orthorhombic Cu1 Ir1 Ni2 (1 1 0) surface in Pmmm, slab thickness = 8.5 Å by PBE → vacuum work function 5.15 eV
rhombohedral C1 N1 Ta1 Ti1 (11-20) surface in R3m, slab thickness = 6.1 Å by r2SCAN → surface energy γ 3.20 J m⁻²
In2GaP3 in P3m1, (11-20) surface, 10.1 Å film by optB88-vdW (remark: doubtful: it includes the strain energy of another functional's geometry) → surface energy γ 0.76 J m⁻²
cubic CaSnO3, Sc replacing Ca (ScCa), on 1 of 8 sublattice sites by PBE → unit cell dimension a 4.073 Å, average distance from the dopant site to its 12 nearest neighbors 2.811 Å, per-atom volume change ΔV/V0 0.683 %
quartz (SiO2) in P3121, (0001)-oriented surface, slab thickness = 9.2 Å by PBE0@PBE → calculated VBM–CBM gap 6.27 eV; vs expt.: bulk SiO2 (quartz, P3121): band gap 9.0 eV (approximate)
orthorhombic I2 Sr1 (0 0 1) surface in Pnma, slab thickness = 12.8 Å by PBE → electron affinity 3.48 eV
orthorhombic Al2 As1 Ga2 P3 in Amm2 by PBE → energy relative to the composition-weighted average of Ga4P3As and Al4P3As in their Amm2 forms 2.345 meV atom⁻¹
FeS in P4/nmm, sheet, 1 layer by LDA → vacuum work function 5.06 eV
rhombohedral Al2 In1 O6 Sc1 in R3 by LDA → hole eff. mass (directional harmonic avg.) 1.954 m₀
orthorhombic Ge1 Hf1 O4 (1 0 0) surface in Cmmm, slab thickness = 13.0 Å by PBEsol → mean nearest-neighbor separation 1.913 Å, distance between the top and bottom atomic planes of the slab 12.67 Å, minimum distance between any two atoms 1.800 Å
spinel Zr3N4 by PBEsol (remark: doubtful) → E_form -1.66 eV atom⁻¹
orthorhombic Nb1 W1 (0 1 0) surface in Cmme, slab thickness = 9.1 Å by PBEsol (remark: doubtful: it includes the strain energy of another functional's geometry) → surface energy γ 3.11 J m⁻²
orthorhombic Ta1 W2 (0 0 1) surface in Fmmm, slab thickness = 13.5 Å by PBEsol → vacuum work function 4.89 eV
trigonal Au1 Cu3 Sn4 (10-10) surface in P-3m1, slab thickness = 10.8 Å by PBEsol → DOS near EF (about ±0.2 eV) 0.456 states/eV per atom
trigonal As2 Cd2 Eu1 (0001) surface in P-3m1, slab thickness = 21.8 Å by PBE → highest spin magnetic moment among all atomic sites 6.601 Bohr magnetons
LiCl in P63mc, (10-10) surface, 6.8 Å film by PBE → electron affinity 1.73 eV
MnB2 in P6/mmm by SCAN → DOS near EF (about ±0.4 eV) 0.133 states/eV per atom, highest spin magnetic moment among all atomic sites 2.847 Bohr magnetons; vs expt.: ordered moment 2.6 μB (powder, for Mn, neutron diffraction)
corundum-type In2O3 (0001) surface, slab thickness = 12.1 Å by MACE-MPA-0 (machine-learned potential) → surface energy γ 1.15 J m⁻²
orthorhombic As1 Ga1 Ni2 in Pmn21 by PET-OMat-S (machine-learned potential) → compression modulus 129 GPa
Mo1 S3 Se3 W2, atomically thin sheet by LDA → calculated largest eigenvalue gap in the neighborhood of the Fermi level 1.599 eV, calculated energy gap between occupied and unoccupied states 1.599 eV
Rh (1 1 1) surface, slab thickness = 11.1 Å by PBEsol → vacuum work function 5.31 eV; vs expt.: work function 5.6 eV ((111) face)
MnP-type NiSi in Pnma by PBEsol (remark: doubtful: it includes the strain energy of another functional's geometry) → E_form -0.58 eV atom⁻¹; vs expt.: formation enthalpy -83.9 kJ/mol (298 K)
rhombohedral Cd3 S3 Se2 Zn2 (11-20) surface in R3m, slab thickness = 4.0 Å by r2SCAN → electron affinity 3.56 eV
cubic Cl6 Cs2 Li1 Lu1 in Fm-3m, Bi replacing Lu (BiLu), on 1 of 4 sublattice sites by optB88-vdW → calculated largest eigenvalue gap in the neighborhood of the Fermi level 4.251 eV, calculated energy gap between occupied and unoccupied states 4.251 eV
orthorhombic Ba1 O6 Ta2 in Pbam by PBEsol → E_form -3.09 eV atom⁻¹
orthorhombic Mo1 O3 S1 W1 in Amm2 by revTPSS (remark: doubtful: it includes the strain energy of another functional's geometry) → E_form -1.30 eV atom⁻¹
triclinic Ge1 Pd1 Pt7 Si7 in P1 by PET-MAD-S 1.6 (machine-learned potential) → E_form -0.65 eV atom⁻¹
CoFe in P-6m2 by PET-OMat-S (machine-learned potential) (remark: not the ground state) → E_form 0.07 eV atom⁻¹
W2MoSi6 in C222, (001) surface, 13.1 Å film by PET-MAD-S 1.6 (machine-learned potential) → surface energy γ 1.87 J m⁻²
monoclinic Cd2 Mg3 S3 Se3 Zn1 in Cm by PET-MAD-S 1.6 (machine-learned potential) → E_form -1.19 eV atom⁻¹
lithium niobite (LiNbO2), F replacing O (FO), on 1 of 16 sublattice sites by optB88-vdW (remark: doubtful) → total spin magnetic moment of the cell 0.122 Bohr magnetons, highest spin magnetic moment among all atomic sites 0.032 Bohr magnetons
rhombohedral Al2 B2 Ba1 O7 in R32, neutral Ba-site vacancy (VBa), supercell of 48 atoms by PBEsol → total spin magnetic moment of the cell 1.986 Bohr magnetons, highest spin magnetic moment among all atomic sites 0.139 Bohr magnetons